{"compound": "O6 Sb1 Y1 Zn2", "space_group": "R3", "method": "HSE06", "theoretical minimum vertical band gap [eV]": 4.169}
{"compound": "B2 Ga2 P3 Sb1", "space_group": "R3m", "method": "r2SCAN", "average volume per atom [Å3/atom]": 17.6}
{"compound": "Cu1 La2 Ni4 Si3", "space_group": "P-4m2", "system": "(110) biaxial strain, ε = -1%", "method": "SevenNet-0 (machine-learned potential)", "average volume per atom [Å3/atom]": 16.1}
{"compound": "Pb2Sn2S3Se", "space_group": "R-3m", "method": "PET-OMAD-S (machine-learned potential)", "shear modulus (VRH average) [GPa]": 24.46, "Young's modulus (Voigt–Reuss–Hill average) [GPa]": 63.57, "c11 [GPa]": 84.65, "c12 [GPa]": 28.26, "c13 [GPa]": 45.13, "c33 [GPa]": 68.32}
{"compound": "CaCdC2O6", "space_group": "R-3", "system": "on the lattice of CaMgC2O6", "method": "HSE06", "theoretical minimum vertical band gap [eV]": 7.063, "harmonic mean of the directional hole effective masses [mₑ]": 1.703}
{"compound": "Br3 F1 H2 Y2", "space_group": "P3m1", "method": "HSE06+D3", "theoretical density [g cm⁻³]": 4.596, "average distance from each atom to its closest neighbor [angstrom]": 2.465, "lattice parameter a [angstrom]": 3.734, "cell parameter along the c axis [angstrom]": 13.12, "mean distance d_avg of the 3 nearest atoms from the Y site [angstrom]": 2.156}
{"compound": "Ca2 In1 Ir1 O6", "space_group": "C2/m", "method": "MACE-MPA-0 (machine-learned potential)", "remark": "without LO-TO splitting", "ω_max(Γ) [cm⁻¹]": 648}
{"compound": "Fe5 Ir4", "space_group": "I4/mmm", "system": "[110], [001] shear strain component = +1.2%", "method": "PET-OMat-S (machine-learned potential)", "remark": "not the ground state", "E_strained − E_unstrained [meV/atom]": 0.765, "τ [GPa]": 1.559}
{"compound": "NaCl-type neptunium bismuthide", "method": "HSE12s", "remark": "doubtful: the cell is unstable against strain in DFT", "c11 [GPa]": 185.1, "c12 [GPa]": 3.58, "c44 [GPa]": -21.70}
{"compound": "N9 Sb1", "space_group": "R-3", "method": "HSE12s", "strong-absorption edge at α = 10 × 10⁴ cm⁻¹ [eV]": 4.672, "spectral reflectance at 589 nm [%]": 13.54, "n(589 nm)": 2.164, "k (589 nm)": 0.000, "n(193 nm)": 2.028, "k (193 nm)": 1.233}
{"compound": "Al1 Ga1 Te2", "space_group": "P4/nmm", "method": "PBEsol", "remark": "doubtful: the k-mesh, or the interpolation on it, may be too coarse", "DOS near EF (about ±0.2 eV) [states/eV per atom]": 0.419}
{"compound": "Sr3V2O8", "space_group": "C2", "system": "-1.6% biaxial strain in the (001) plane", "measured": "unstrained Sr3V2O8 (R-3m): optical gap 3.75 eV (powder, diffuse reflectance edge)", "method": "HSE06", "theoretical minimum vertical band gap [eV]": 5.440}